## trigonal Ni5Ag3In4 (space group No. 156)
DFT (r2SCAN) results
atomic volume: 15.5 A^3/atom

## chalcopyrite AuInTe2
DFT-PBEsol results
atomic volume: 32.6 A^3/atom

## tetragonal tin dioxide (space group No. 122)
Hartree-Fock results
atomic volume: 25.6 A^3/atom
experimental value: SnO2 (P42/mnm): volume = 11.92 Å³/atom (diffraction)

## tetragonal Nb8Re (space group No. 139), at 8 GPa
PET-OMat-S (machine-learned potential) results
atomic volume: 17.2 A^3/atom

## tetragonal HfScIr2 (space group No. 131)
DFT-PBEsol results
atomic volume: 16.8 A^3/atom

## monoclinic RbVCl6 (space group No. 12)
vdW-DF-C09 results
atomic volume: 26.9 A^3/atom

## monoclinic CoCu2Al4 (space group No. 12)
EAM (force field) results
remark: doubtful: it relaxed to a cell whose proportions differ from the given one's by over 8%
atomic volume: 14.6 A^3/atom

## NaCl-type tin selenide
rev-vdW-DF2 results
atomic volume: 27.4 A^3/atom
experimental value: volume = 27.27 Å³/atom (diffraction)

## tetragonal Ba2NiP2 (space group No. 139), at 2 GPa
DFT-PBEsol results
atomic volume: 28.4 A^3/atom

## Cu3Au-type Ni3Sn, -0.5% biaxial strain in the (001) plane
SevenNet-l3i5 (machine-learned potential) results
atomic volume: 12.9 A^3/atom
experimental value: unstrained Ni3Sn (Pm-3m): volume = 13.03 Å³/atom (diffraction)

## Pd5Mn2Sb (space group I4/mmm)
DFT-PBEsol results
atomic volume: 14.9 A^3/atom

## orthorhombic ordered Nb3Al0.5Ga0.5C (space group No. 38)
DFT (r2SCAN) results
atomic volume: 14.9 A^3/atom

## orthorhombic UPt2 (space group No. 63)
SevenNet-0 (machine-learned potential) results
atomic volume: 19.4 A^3/atom
experimental value: volume = 18.61 Å³/atom (diffraction)

## trigonal TiPt4S4Se6 (space group No. 156)
r2SCAN+D3(BJ) results
atomic volume: 20.4 A^3/atom

## C14H14N4S6 (space group P-1)
r2SCAN+D3(BJ) results
atomic volume: 11.4 A^3/atom

## trigonal Ba3MgRh2O8 (space group No. 164)
DFT-PBEsol results
atomic volume: 15.0 A^3/atom

## tetragonal InPbTeF (space group No. 129)
SevenNet-l3i5 (machine-learned potential) results
atomic volume: 26.7 A^3/atom

## MnFe5Cd4 (space group P4/mmm)
DFT-PBEsol results
atomic volume: 14.3 A^3/atom

## Cr4Fe2AlGa (space group Pmmn), -1% biaxial strain in the (010) plane
PET-OMAD-S (machine-learned potential) results
atomic volume: 11.1 A^3/atom

## Cu2O (space group P42/mnm)
DFT-PBEsol results
atomic volume: 11.1 A^3/atom
experimental value: Cu2O (Pn-3m): volume = 12.96 Å³/atom (diffraction)

## Hg5S2Te3 (space group I-4m2)
DFT (r2SCAN) results
atomic volume: 31.6 A^3/atom

## monoclinic Ba2SbSnAs (space group No. 11)
PET-OMat-S (machine-learned potential) results
atomic volume: 40.1 A^3/atom

## monoclinic RuPt5 (space group No. 12), at 16 GPa
MACE-MPA-0 (machine-learned potential) results
atomic volume: 14.5 A^3/atom

## triclinic Li2SnI4 (space group No. 1), P1 order with 38% unlike pairs
DFT-PBEsol results
atomic volume: 32.6 A^3/atom